Calculated properties

- silver: DFT-PBEsol mean Fermi velocity 14.12 10⁵ m/s, Drude plasma energy (mean over directions) 9.204 eV, resistivity times mean free path, ρλ (mean over directions) 8.348 10⁻¹⁶ Ω m² [experiment: plasma energy 9.2 eV (optical constants)]
- sodium chloride: DFT-PBE volume 23 Å³/atom [experiment: volume 22.19 Å³/atom (diffraction)]
- zinc-blende CdTe in F-43m, +1.2% biaxial strain in the (001) plane: DFT-PBEsol bulk modulus 40 GPa [experiment: unstrained CdTe (zincblende, F-43m): bulk modulus 42 GPa]
- ZrCu in P4/nmm: rev-vdW-DF2 density of states within about 0.2 eV of the Fermi level 0.599 states/eV per atom, mean Fermi velocity 4.877 10⁵ m/s
- cubic boron arsenide in F$\bar{4}$3m: r2SCAN+D3(BJ) volume 14 Å³/atom [experiment: volume 13.63 Å³/atom (diffraction)]
- rhombohedral zinc silicon nitride in R$\bar{3}$m, -1% biaxial strain parallel to (11$\bar{2}$0): PBEsol on HSE06 bands with spin–orbit coupling electron mobility at 300 K (mean over directions) 160.2 cm²/(V s), electron mobility at 300 K (in the strained plane, on average) 161.1 cm²/(V s), electron mobility at 300 K (normal to the strained plane) 158.5 cm²/(V s), hole mobility at 300 K (mean over directions) 65.57 cm²/(V s), hole mobility at 300 K (in the strained plane, on average) 76.09 cm²/(V s), hole mobility at 300 K (normal to the strained plane) 44.52 cm²/(V s)
- tetragonal Ta-Rh-Al compound Ta$_2$RhAl$_5$ in P4/mmm: DFT-r2SCAN volume 16 Å³/atom
- D022 tantalum trialuminide: EAM (force field) volume 17 Å³/atom [experiment: volume 15.75 Å³/atom (293 K, diffraction)]
- cubic Li-Pt compound LiPt$_2$ in Fd$\bar{3}$m: DFT-PBEsol longitudinal speed of sound in a polycrystal 4.437 km/s, transverse speed of sound in a polycrystal 2.456 km/s, elastic Debye temperature 320.0 K
- bcc sodium: DFT-PBE Poisson's ratio (Hill average) 0.344 [experiment: Poisson's ratio 0.34 (bcc, 298 K)]
- hexagonal SrAlSi (strontium aluminum silicide) in P$\bar{6}$m2: DFT-PBEsol formation energy -0.4 eV/atom
- rock-salt BaS in Fm-3m: PBE0 calculated band gap 3.9 eV [experiment: band gap 3.81 eV (NaCl type, single crystal, 2 K, indirect, X conduction band to Gamma valence band)]
- monoclinic ordered NaInSe$_{0.5}$S$_{1.5}$ in Cm: PET-OMAD-S (machine-learned potential) shear modulus (Hill average) 27.66 GPa, Young's modulus (Hill average) 69.26 GPa, highest zone-centre vibration of the computed cell 268.0 cm⁻¹, energy of mixing from NaInS2 and NaInSe2 in the R-3m structure 6.300 meV/atom, Poisson's ratio (Hill average) 0.252, longitudinal speed of sound in a polycrystal 4.381 km/s
- cubic ordered Cd$_{0.25}$Zn$_{0.75}$O in P$\bar{4}$3m: SevenNet-l3i5 (machine-learned potential) shear modulus (Hill average) 30.51 GPa, Young's modulus (Hill average) 84.46 GPa, elastic constant C11 141.5 GPa, elastic constant C12 111.7 GPa, elastic constant C44 49.06 GPa, Poisson's ratio (Hill average) 0.384
- rock-salt ZrN in Fm-3m: MACE-MPA-0 (machine-learned potential) formation energy -1.7 eV/atom [experiment: formation enthalpy -87 kcal/mol (298 K)]
- hexagonal TiWHfC (titanium tungsten hafnium carbide) in P$\bar{6}$m2: DFT-r2SCAN density 11.74 g/cm³, mean distance to the nearest neighbour 2.350 Å, lattice constant a 3.038 Å, lattice constant c 14.94 Å, mean distance from the Hf site to its 12 nearest neighbours 3.062 Å
- cubic scandium chloride in Pm$\bar{3}$m: DFT-PBEsol calculated band gap 2.6 eV
- ZrTi3N2 in Amm2: DFT-PBE density of states within about 0.2 eV of the Fermi level 0.510 states/eV per atom
- tetragonal YB$_2$C$_2$ in P4/mbm: DFT-r2SCAN density of states within about 0.2 eV of the Fermi level 0.174 states/eV per atom
- rutile rhodium dioxide, pressure: 1.5 GPa: DFT-r2SCAN volume 10 Å³/atom
- hexagonal TaGe (tantalum germanide) in P6$_3$/mmc: DFT (LDA) (remark: doubtful) mean Fermi velocity 3.804 10⁵ m/s
- zinc blende mercury telluride: DFT-PBEsol bulk modulus 42 GPa [experiment: bulk modulus 42.3 GPa (zincblende)]
- gamma titanium aluminide, +3% biaxial strain parallel to (001): DFT (LDA) resistivity times mean free path, ρλ (in the basal plane) 8.015 10⁻¹⁶ Ω m², resistivity times mean free path, ρλ (along c) 11.14 10⁻¹⁶ Ω m²
- BaAlGeH in P3m1, -1% biaxial strain in the (0001) plane: CHGNet 0.3.0+D3(BJ) (machine-learned potential) volume 21 Å³/atom [experiment: unstrained BaAlGeH (P3m1): volume 21.32 Å³/atom (300 K, diffraction)]
- cubic Hg$_2$S (mercury sulfide) in Pn$\bar{3}$m: optB88-vdW (remark: doubtful) density of states within about 0.2 eV of the Fermi level 0.704 states/eV per atom
- trigonal TaMoN (tantalum molybdenum nitride) in P3m1: DFT-r2SCAN (remark: doubtful) resistivity at 300 K 62 μΩ cm
- rock salt titanium carbide in Fm$\bar{3}$m, +1.6% (110) biaxial strain, out-of-plane dimension fixed: DFT-PBEsol mean distance to the nearest neighbour 2.164 Å, shortest distance from Ti to its first shell of neighbours 2.164 Å, longest distance from Ti to its first shell of neighbours 2.181 Å
- body-centered cubic rubidium, -0.8% biaxial strain parallel to (001): PBE+SOC density of states within about 0.2 eV of the Fermi level 0.763 states/eV per atom, mean Fermi velocity 8.063 10⁵ m/s, Drude plasma energy (mean over directions) 4.326 eV, Drude plasma energy (in the basal plane) 4.333 eV, Drude plasma energy (along c) 4.311 eV, resistivity times mean free path, ρλ (mean over directions) 22.28 10⁻¹⁶ Ω m² [experiment: unstrained Rb (Im-3m): plasma energy 3.65 eV (from optical plasma edge, core polarisation neglected)]
- AlB2-type magnesium diboride in P6/mmm: DFT-PBEsol bulk modulus 154 GPa [experiment: bulk modulus 151 GPa (X-ray powder diffraction in diamond anvil cell)]
- BaHgO2 in R-3m: DFT-PBEsol (remark: doubtful) mean lattice thermal conductivity at 300 K 6.730 W/(m K), lattice thermal conductivity along the c axis at 300 K 8.651 W/(m K), mean lattice thermal conductivity at 300 K with a single isotope of each element 6.761 W/(m K)
- tetragonal ordered CuAl$_{0.5}$In$_{0.5}$Te$_2$ in I$\bar{4}$: PET-OMAD-S (machine-learned potential) bulk modulus 52 GPa
- rhombohedral antimony in R$\bar{3}$m, pressure: 1.5 GPa: DFT-PBE volume 31 Å³/atom [experiment: Sb (R-3m) at ambient pressure: volume 30.20 Å³/atom (diffraction)]